We ran LAK on the thallium silver telluride TlAgTe₂ in I4̄m2 and found that its a-axis lattice constant is 3.697 Å and its lattice constant c is 19.277 Å. In experiments on TlAgTe2 (I-4m2), a = 3.92, c = 15.22 Å (diffraction).

When the Nb-Au compound NbAu₂ in P6/mmm is calculated with HSEsol, the ΔHf is -0.2 eV per atom.

When NdB₆ (neodymium hexaboride) in Pm3̄m is calculated with AM05, the ΔHf is -0.5 eV per atom. Measurements on it find a formation enthalpy of -327 kJ/mol (at 298 K).

We ran optB86b-vdW on 2H-molybdenum(IV) selenide in P6₃/mmc and found that its V/N is 21 Å³/atom.

We ran rVV10 on CuInTe2 in I-42d and found that its V/N is 32 Å³/atom. Experiment gives it a volume of 29.33 Å³/atom (diffraction).

When V₂GeC MAX phase is calculated with LAK, the orientation-averaged shear modulus G is 111 GPa, the effective isotropic Young modulus Y is 280 GPa, the orientation-averaged Poisson's ratio is 0.261, the elastic modulus C11 is 305 GPa, the elastic modulus C12 is 125 GPa and the elastic modulus C13 is 148 GPa.

We ran LDA on monoclinic KYbW and found that its m_spin(Yb) is 0.84 μB.

We ran revPBE+D3 on RbC8 in Fddd and found that its V/N is 13 Å³/atom.

When BaGa₄Se₇ (BGSe) in Pc is calculated with HSEsol, the theoretical minimum vertical gap between the valence and conduction bands is 2.57 eV. When BaGa4Se7 (Pc) is measured, the band gap is 2.91 eV (80 K).

When ThOTe (thorium oxide telluride) in P4/nmm is calculated with HSE06 (remark: it relaxed far from the starting structure), the theoretical electronic band gap is 1.4 eV. Experimentally, ThOTe (P4/nmm) has an optical gap of 1.45 eV (at an unstated temperature, by optical absorption, on a single crystal).

We ran vdW-DF3-opt2 on NaCrSi₂O₆ in C2/c and found that its bulk modulus B is 122 GPa. Measurements on it find a bulk modulus of 134 GPa (with a fitted pressure derivative of 2.0, by high-pressure x-ray diffraction, on a single crystal).

We ran vdW-DF3-opt2 on Cr3Si in Pm-3n and found that its orientation-averaged shear modulus G is 158 GPa, its effective isotropic Young modulus Y is 392 GPa, its orientation-averaged Poisson's ratio is 0.245, its elastic modulus C11 is 497 GPa, its elastic modulus C12 is 136 GPa and its elastic modulus C13 is 136 GPa. As measured, it has a shear modulus of 137 GPa, a Young's modulus of 351 GPa, a Poisson's ratio of 0.286, a C11 of 416 GPa and a C12 of 98.7 GPa.